First-principles data

Calculations on monoclinic SbVSe2Te2 [P2/m, monoclinic] (biaxially strained by +2% in the (100) plane) with GGA-PBEsol yield a volume of 26 Å³ per atom. Calculations on tetragonal copper(II) oxide (CuO) [P42/mmc, tetragonal] with RPBE yield a volume of 12 Å³ per atom. Measurements on CuO (C2/c) find a volume of 10.11 Å³/atom (diffraction). Calculations on monoclinic SiGe [Cm, monoclinic] (biaxially strained by +3.6% in the (001) plane) with GGA-PBEsol yield a volume of 22 Å³ per atom. Calculations on cubic GdPtHgMg [F-43m, cubic] (at 1.5 GPa) with MACE-MPA-0 (machine-learned potential) yield a volume of 21 Å³ per atom. With CHGNet 0.3.0 (machine-learned potential), we obtain for orthorhombic HfTiSi2 [Pmc21, orthorhombic] (biaxially strained by -1.5% in the (001) plane) a volume of 16 Å³ per atom. Calculations on BiSbS2I2 [Pmn21] with DFT-LDA yield a volume of 28 Å³ per atom. Calculations on Pt [Fm-3m] with SevenNet-l3i5 (machine-learned potential) yield a volume of 16 Å³ per atom. Experimentally, it has a volume of 15.09 Å³/atom (diffraction). With GGA-PBEsol, we obtain for pyrophanite (manganese(II) titanate) a volume of 10 Å³ per atom. Experimentally, MnTiO3 (R-3) has a volume of 10.89 Å³/atom (diffraction). Calculations on fluorite-type CuAl2 [Fm-3m] with EAM (force field) yield a volume of 17 Å³ per atom. In the lab, CuAl2 (I4/mcm) shows a volume of 14.96 Å³/atom (diffraction). With GGA-PBE, we obtain for trigonal Cd6S3Se2Te [P3m1, trigonal] a volume of 29 Å³ per atom. Calculations on orthorhombic bismuth niobate (BiNbO4) [Cmmm, orthorhombic] (at 16 GPa) with PBEsol+SOC yield a volume of 13 Å³ per atom. Experimentally, BiNbO4 (P-1) at ambient pressure has a volume of 13.55 Å³/atom (diffraction). Calculations on hexagonal Al3V3N8 [P-6, hexagonal] (uniaxial [1-100] strain of -1.6%) with GGA-PBEsol yield a volume of 12 Å³ per atom. With r2SCAN meta-GGA, we obtain for tetragonal In6P3As2Sb [P-4m2, tetragonal] (uniaxial [110] strain of -3.6%) a volume of 28 Å³ per atom. With GGA-PBEsol, we obtain for monoclinic NbV3O8 [C2/m, monoclinic] a volume of 10 Å³ per atom. Calculations on rhombohedral LaLuAl2O6 [R32, rhombohedral] with LAK yield a volume of 11 Å³ per atom. Calculations on orthorhombic Ca2Zn3O5 [Immm, orthorhombic] (at 16 GPa) with rigid-ion Morse (force field) yield a volume of 10 Å³ per atom.